DFT results

1. AlGa3BSb5 [R3m]: DFT-PBEsol calculated band gap 0.00 eV
2. CdLi2SiS2Te2 [Fmm2]: DFT-PBEsol (remark: doubtful) static dielectric constant 9.6
3. ordered PbSi0.5Ge1.5 [Cm]: DFT-HSE06 formation energy 0.22 eV per atom
4. AlB2 (aluminum boride) [P6/mmm], +1.2% uniaxial strain along [11-20]: DFT-HSE06 density of states within about 0.2 eV of the Fermi level 0.108 states/eV per atom, energy relative to the unstrained cell 1.998 meV/atom, uniaxial stress, positive in tension 6.436 GPa
5. Hg7Se6Te [R3m], at 2 GPa: DFT-r2SCAN volume 29.3 Å³ per atom
6. ordered TiRh2Si0.5Ge0.5 [Cmmm]: DFT-PBEsol (remark: doubtful: it relaxed to a cell whose proportions differ from the given one's by over 8%) formation energy -0.88 eV per atom
7. WGe2 (tungsten germanide) [I4/mmm], -1% uniaxial strain along [110]: DFT-HSE06 lowest optical phonon at the zone centre (negative if imaginary) 165.9 cm⁻¹
8. ordered CdS0.2Se0.8 [I4/mmm]: SCAN formation energy -0.60 eV per atom
9. ScTiSi [P4/nmm]: DFT-r2SCAN resistivity times mean free path, ρλ (along c) 41.93 10⁻¹⁶ Ω m²
10. RaBaSe2 [R-3m]: DFT-r2SCAN (remark: without LO-TO splitting) highest zone-center phonon frequency 134 cm⁻¹
11. Ca-Pd-Ag-Zn compound CaPdAgZn [R3m]: DFT-r2SCAN density of states within about 0.2 eV of the Fermi level 0.367 states/eV per atom, mean Fermi velocity 8.641 10⁵ m/s, Drude plasma energy (mean over directions) 6.301 eV, Drude plasma energy (in the basal plane) 6.897 eV, Drude plasma energy (along c) 4.896 eV, resistivity times mean free path, ρλ (mean over directions) 11.84 10⁻¹⁶ Ω m²
12. Ba2CdF6 (barium cadmium fluoride) [P-3m1]: DFT-PBEsol bulk modulus 70 GPa
13. Fe2NiTe3 (iron nickel telluride) [R-3c]: DFT-HSE06 volume 17.9 Å³ per atom
14. Sc2MgSiO6 [R-3]: DFT-r2SCAN (remark: without LO-TO splitting) highest zone-center phonon frequency 763 cm⁻¹
15. ordered Mg0.25Zn0.75O [P3m1]: DFT-HSE06 calculated band gap 2.92 eV [experiment: Mg0.25Zn0.75O (alloy, wurtzite, P63mc): band gap = 3.8 eV (film, 300 K, optical absorption)]
16. AlBiCu2OSe3 [P1]: DFT-PBEsol (remark: doubtful: it relaxed to a cell whose proportions differ from the given one's by over 8%) hole mass (harmonic mean over directions) 1.218 m_e, shear modulus (Hill average) 22.97 GPa, Young's modulus (Hill average) 62.14 GPa, Poisson's ratio (Hill average) 0.353, longitudinal speed of sound in a polycrystal 3.971 km/s
17. Rh3Al5 [P4mm]: WC density of states within about 0.2 eV of the Fermi level 0.481 states/eV per atom
18. Sn2GeSTe2 [P3m1], at 2 GPa: DFT-PBEsol lowest optical phonon at the zone centre (negative if imaginary) 52.09 cm⁻¹
19. SrS3 (strontium sulfide) [Aea2], on the lattice of BaS3: DFT-PBEsol (remark: without LO-TO splitting) highest zone-center phonon frequency 463 cm⁻¹
20. PdAu2Zn2 [R-3m]: SevenNet-0 (machine-learned potential) formation energy -0.33 eV per atom
21. Si3As4 [Fd-3m]: DFT-r2SCAN calculated band gap 0.00 eV
22. Ca4NAsTe [Cmcm]: r²SCAN+rVV10 calculated band gap 1.02 eV
23. MgCN2 [R-3m], -1% biaxial strain in the (11-20) plane: PET-MAD-S 1.6 (machine-learned potential) volume 10.7 Å³ per atom
24. Li-Zr compound LiZr3 [Pmmn]: WC density of states within about 0.2 eV of the Fermi level 1.055 states/eV per atom